DFT results

gamma-Si3N4 (Fd-3m, #227), +0.8% [001] uniaxial strain / PET-OMAD-S (machine-learned potential) / average lattice thermal conductivity at 300 K: 110.3 W/(m K) / κL (⊥ c, 300 K): 110.7 W/(m K) / c-axis lattice thermal conductivity at 300 K: 109.5 W/(m K) / directionally averaged lattice thermal conductivity at 300 K without isotope scattering: 113.7 W/(m K); vs expt.: unstrained Si3N4 (P63/m): thermal conductivity = 69 W/(m K) (in the basal plane, 300 K), thermal conductivity = 180 W/(m K) (along c, 300 K); unstrained Si3N4 (phase not stated): thermal conductivity = 19 W/(m K) (293 K, crystalline)
Cs2SnBrI3 (Immm, #71) / LDA (remark: doubtful: it includes the strain energy of another functional's geometry) / ΔEf: -1.46 eV per atom
CuSnSb2 (Cmmm) / LDA / DOS near EF (about ±0.2 eV): 0.496 states/eV per atom
Ta3Mo (Cmcm, #63) / MACE-MPA-0 (machine-learned potential) / average volume per atom: 17.5 A^3/atom
Y2AgC (R-3m, #166) / MACE-MPA-0 (machine-learned potential) / isotropic shear modulus μ (Hill approximation): 29.54 GPa / E_VRH: 76.94 GPa / second-order elastic constant C11: 127.2 GPa / second-order elastic constant C12: 48.32 GPa / second-order elastic constant C13: 42.61 GPa / second-order elastic constant C33: 79.10 GPa
CsGeO6I (P312, #149) / HSE06 / lowest zone-center optical phonon frequency (negative if imaginary): 51.20 cm-1
Cd2BaP2 (I4/mmm) / HSE06 / average volume per atom: 24.9 A^3/atom
Sr4TiSnO8 (C2/m, #12) / r2SCAN (remark: doubtful: the cell and its end members may not have kept one structure) / enthalpy of mixing ΔH_mix from the Cmce end members Sr2SnO4 and Sr2TiO4: 4.751 meV/atom